Calculated properties

BaPt3Se4 (Pm-3n) (NSP calculation) was studied in r2SCAN, where its shear modulus equals 38 GPa and its Young's modulus equals 101 GPa.
Within r2SCAN+rVV10, Tl5InTe4 (P-1) is found to have a shear modulus of 5.8 GPa and a Young's modulus of 15.7 GPa.
PbSbO2Br (Cmcm) was studied in r2SCAN+rVV10, where its shear modulus equals 28 GPa and its Young's modulus equals 72 GPa.
Within r2SCAN, SrYPb (I4/mmm) (NSP calculation) is found to have a shear modulus of 27 GPa and a Young's modulus of 65 GPa.
LaMo4CN4 (P4/mmm) (NSP calculation) was studied in r2SCAN, where its shear modulus equals 160 GPa and its Young's modulus equals 391 GPa.
hexagonal VB2 was studied in PBE, where its shear modulus equals 242 GPa and its Young's modulus equals 566 GPa. Experimentally, it has a Young's modulus of 510 GPa.
Within r2SCAN, ZrFe2P2 (Pnma) is found to have a shear modulus of 148 GPa and a Young's modulus of 363 GPa.
BaMg2Ga2N4 (P4/m) was studied in r2SCAN, where its shear modulus equals 78 GPa and its Young's modulus equals 195 GPa.
Within r2SCAN, GdHfSn (Pnma) is found to have a shear modulus of 43 GPa and a Young's modulus of 109 GPa.
Ir2Zn2In (P-3m1) was studied in r2SCAN, where its shear modulus equals 41 GPa and its Young's modulus equals 111 GPa.
Ta3Cr3SiP2 (P-62m) was studied in r2SCAN, where its shear modulus equals 141 GPa and its Young's modulus equals 357 GPa.
KPtAs (P-6m2) was studied in r2SCAN, where its shear modulus equals 15 GPa and its Young's modulus equals 41 GPa.
Within r2SCAN, CeThN2 (P4/nmm) is found to have a shear modulus of 86.2 GPa and a Young's modulus of 218 GPa.
LiPd2AlO6 (C2/m) was studied in r2SCAN+rVV10, where its shear modulus equals 49 GPa and its Young's modulus equals 122 GPa.
Mn5Si3-type Zr5Si3 (P63/mcm) was studied in PBE, where its shear modulus equals 82 GPa and its Young's modulus equals 203 GPa. When Zr5Si3 (P63/mcm) is measured, the Young's modulus is 220 GPa.
SrCaS2 (R-3m) was studied in r2SCAN+rVV10, where its shear modulus equals 39 GPa and its Young's modulus equals 97 GPa.
Within r2SCAN+rVV10, Cs3Zn4Sb5O18 (C2) is found to have a shear modulus of 22.5 GPa and a Young's modulus of 59.5 GPa.
Within r2SCAN, YMgSn (I4/mmm) is found to have a shear modulus of 42 GPa and a Young's modulus of 103 GPa.
TlBiS2 (C2/c) was studied in r2SCAN+rVV10, where its shear modulus equals 13.8 GPa and its Young's modulus equals 35.3 GPa.
Within r2SCAN, CrTaO4 (P2/c) is found to have a shear modulus of 100 GPa and a Young's modulus of 262 GPa. In the lab, CrTaO4 (alloy, P42/mnm) shows a shear modulus of 107 GPa and a Young's modulus of 268 GPa.
LiSiBO4 (I-4) was studied in PBE, where its shear modulus equals 64 GPa and its Young's modulus equals 154 GPa.
Within r2SCAN+rVV10, chalcopyrite-type NaPN2 is found to have a shear modulus of 92 GPa and a Young's modulus of 228 GPa.
ScFe2Si2 (I4/mmm) (no spin) was studied in r2SCAN, where its shear modulus equals 77.8 GPa and its Young's modulus equals 202 GPa.
HfBeZn (P63/mmc) was studied in r2SCAN+rVV10, where its shear modulus equals 96.3 GPa and its Young's modulus equals 232 GPa.